Computed values

LiGeBO₃ (P6₃, no. 173)
functional: HSE06
electronic dielectric constant: 2.66
lowest zone-center optical phonon frequency: 37 1/cm
max. Gamma-point phonon frequency (incl. LO/TO splitting): 1396 1/cm

SmAcBe₂O₅ (samarium actinium beryllium oxide) (C2, no. 5)
functional: r2SCAN
electronic dielectric constant: 4.15
lowest zone-center optical phonon frequency: 22 1/cm
max. Gamma-point phonon frequency (incl. LO/TO splitting): 974 1/cm
average frequency ω_avg of the polar lattice vibrations: 23 1/cm

MoO₃ (molybdenum oxide) (P6₃/mcm, no. 193)
functional: r²SCAN+U
electronic dielectric constant: 5.13
frequency of the lowest-lying optical mode: -198 1/cm
max. Gamma-point phonon frequency (incl. LO/TO splitting): 1020 1/cm
highest principal index of refraction: 2.55
largest principal component of the Born dynamical charge on molybdenum: 11.30 e
experimental value: MoO3 (Pnma): electronic permittivity 5.7

Ra₂LuTaO₆ (radium lutetium tantalum oxide) (Fm3̄m, no. 225)
functional: PBE0
electronic dielectric constant: 4.15
lowest zone-center optical phonon frequency: 88 1/cm
max. Gamma-point phonon frequency (incl. LO/TO splitting): 805 1/cm

MgWO₄ (magnesium tungsten oxide) (P1̄, no. 2)
functional: r²SCAN+U
electronic dielectric constant: 3.71
lowest zone-center optical phonon frequency: 72 1/cm
max. Gamma-point phonon frequency (incl. LO/TO splitting): 1038 1/cm
lowest IR-active phonon frequency: 168 1/cm
birefringence in the static limit: 2.20

TiS₂ (titanium sulfide) (P6₃/mmc, no. 194)
functional: HSE06+D3
electronic dielectric constant: 9.39
lowest zone-center optical phonon frequency: 36 1/cm
max. Gamma-point phonon frequency (incl. LO/TO splitting): 442 1/cm
experimental value: TiS2 (P-3m1): electronic permittivity 13.7 (in the basal plane, infrared reflectivity)

BeW₃O₇ (beryllium tungsten oxide) (P6₃, no. 173)
functional: r²SCANh
electronic dielectric constant: 6.98
lowest zone-center optical phonon frequency: 154 1/cm
max. Gamma-point phonon frequency (incl. LO/TO splitting): 1044 1/cm

BSF (P6₃mc, no. 186)
functional: HSE06+D3
electronic dielectric constant: 3.77
lowest zone-center optical phonon frequency: 34 1/cm
max. Gamma-point phonon frequency (incl. LO/TO splitting): 1321 1/cm

Au₄SiO₈ (P4̄m2, no. 115)
functional: r²SCANh
electronic dielectric constant: 5.36
lowest zone-center optical phonon frequency: 82 1/cm
max. Gamma-point phonon frequency (incl. LO/TO splitting): 930 1/cm

La₂N₄F₂ (C2/m, no. 12)
functional: r²SCANh
electronic dielectric constant: 3.47
lowest zone-center optical phonon frequency: 38 1/cm
max. Gamma-point phonon frequency (incl. LO/TO splitting): 2169 1/cm

SrCN₂ (Pnnm, no. 58)
functional: r2SCAN
electronic dielectric constant: 3.04

SiC (P6₃/mmc, no. 194)
functional: r²SCANh
electronic dielectric constant: 7.61
lowest zone-center optical phonon frequency: 150 1/cm
max. Gamma-point phonon frequency (incl. LO/TO splitting): 908 1/cm
experimental value: SiC (α): electronic permittivity 6.7 (from n squared)

Ga4GeS4 (Pa-3)
functional: HSEsol
electronic dielectric constant: 7.23
lowest zone-center optical phonon frequency: 63 1/cm
max. Gamma-point phonon frequency (incl. LO/TO splitting): 383 1/cm

CsSn₂I₅ (cesium tin iodide) (C2/m, no. 12)
functional: r2SCAN
electronic dielectric constant: 7.30

Y₂Zr₃O₉ (yttrium zirconium oxide) (P1̄, no. 2)
functional: r2SCAN
electronic dielectric constant: 4.53
lowest zone-center optical phonon frequency: 57 1/cm
max. Gamma-point phonon frequency (incl. LO/TO splitting): 825 1/cm
average frequency ω_avg of the polar lattice vibrations: 88 1/cm

Al₂O₃ (aluminum oxide) (C2/m, no. 12)
functional: r2SCAN
electronic dielectric constant: 2.92
lowest zone-center optical phonon frequency: 90 1/cm
max. Gamma-point phonon frequency (incl. LO/TO splitting): 985 1/cm
experimental value: Al2O3 (phase not stated): electronic permittivity 3.1 (square of refractive index)

Fe₇Ca₃Si₆O₂₄ (C2, no. 5)
functional: HSE06, on the structure from r²SCAN+U
electronic dielectric constant: 3.68

NbZrMnK₅O₅F₆ (P4̄2₁m, no. 113)
functional: PBEsol+U
electronic dielectric constant: 3.14
frequency of the lowest-lying optical mode: 36 1/cm
max. Gamma-point phonon frequency (incl. LO/TO splitting): 849 1/cm
highest principal index of refraction: 1.85
largest principal component of the Born dynamical charge on zirconium: 7.58 e

SiO₂ (R32, no. 155)
functional: r2SCAN
electronic dielectric constant: 2.04
lowest zone-center optical phonon frequency: -33 1/cm
max. Gamma-point phonon frequency (incl. LO/TO splitting): 1267 1/cm
experimental value: SiO2 (amorphous): electronic permittivity 2.15 (high-frequency dielectric constant)

VO2F (C2/m)
functional: r²SCAN+U
electronic dielectric constant: 4.25
frequency of the lowest-lying optical mode: 9 1/cm
max. Gamma-point phonon frequency (incl. LO/TO splitting): 1104 1/cm
highest principal index of refraction: 2.54
largest principal component of the Born dynamical charge on vanadium: 9.09 e

SrMnC₂O₆ (R3̄c, no. 167)
functional: HSE06, on the structure from r²SCAN+U
electronic dielectric constant: 2.73

Na₂W₂O₇ (sodium tungsten oxide) (Ima2, no. 46)
functional: r2SCAN
electronic dielectric constant: 4.26
lowest zone-center optical phonon frequency: 65 1/cm
max. Gamma-point phonon frequency (incl. LO/TO splitting): 995 1/cm
average frequency ω_avg of the polar lattice vibrations: 156 1/cm

ordered In₀.₅Ga₁.₅O₃ (Cm, no. 8)
functional: r2SCAN
electronic dielectric constant: 3.88
lowest zone-center optical phonon frequency: 94 1/cm
max. Gamma-point phonon frequency (incl. LO/TO splitting): 811 1/cm
lowest IR-active phonon frequency: 94 1/cm
birefringence in the static limit: 1.17

ordered Hf₀.₅Ti₀.₅O₂ (P2/c, no. 13)
functional: r2SCAN
electronic dielectric constant: 5.39
lowest zone-center optical phonon frequency: 96 1/cm
max. Gamma-point phonon frequency (incl. LO/TO splitting): 817 1/cm
lowest IR-active phonon frequency: 96 1/cm
birefringence in the static limit: 2.71

GeS (P6₃mc, no. 186)
functional: HSEsol
electronic dielectric constant: 5.52
lowest zone-center optical phonon frequency: -10 1/cm
max. Gamma-point phonon frequency (incl. LO/TO splitting): 405 1/cm
experimental value: GeS (Pnma): electronic permittivity 14.8 (along c)

Al₃ZnGeN₅ (P222₁, no. 17)
functional: r2SCAN
electronic dielectric constant: 4.76
lowest zone-center optical phonon frequency: 90 1/cm
max. Gamma-point phonon frequency (incl. LO/TO splitting): 882 1/cm
average frequency ω_avg of the polar lattice vibrations: 609 1/cm

BiGaO3 (Pmc21)
functional: r2SCAN
electronic dielectric constant: 5.15
lowest zone-center optical phonon frequency: 41 1/cm
max. Gamma-point phonon frequency (incl. LO/TO splitting): 718 1/cm
average frequency ω_avg of the polar lattice vibrations: 76 1/cm

Mg2C3 (Pnnm)
functional: r²SCANh
electronic dielectric constant: 5.00
lowest zone-center optical phonon frequency: 111 1/cm
max. Gamma-point phonon frequency (incl. LO/TO splitting): 1876 1/cm

BaRe2O8 (I-4)
functional: r2SCAN
electronic dielectric constant: 2.75
lowest zone-center optical phonon frequency: 55 1/cm
max. Gamma-point phonon frequency (incl. LO/TO splitting): 1005 1/cm

Si₈H₃Br₃ (P6₃, no. 173)
functional: r2SCAN
electronic dielectric constant: 5.62
lowest zone-center optical phonon frequency: 41 1/cm
max. Gamma-point phonon frequency (incl. LO/TO splitting): 2244 1/cm
Pekar factor 1/ε∞ − 1/ε_0: 0.0265

Na₃Mg₆AlP₆O₂₄ (R3̄c, no. 167)
functional: r2SCAN
electronic dielectric constant: 2.69
frequency of the lowest-lying optical mode: 78 1/cm
max. Gamma-point phonon frequency (incl. LO/TO splitting): 1149 1/cm
Pekar factor 1/ε∞ − 1/ε_0: 0.295

ZrTiO4 (I41/a)
functional: r2SCAN
electronic dielectric constant: 5.51
lowest zone-center optical phonon frequency: 134 1/cm
max. Gamma-point phonon frequency (incl. LO/TO splitting): 840 1/cm
average frequency ω_avg of the polar lattice vibrations: 178 1/cm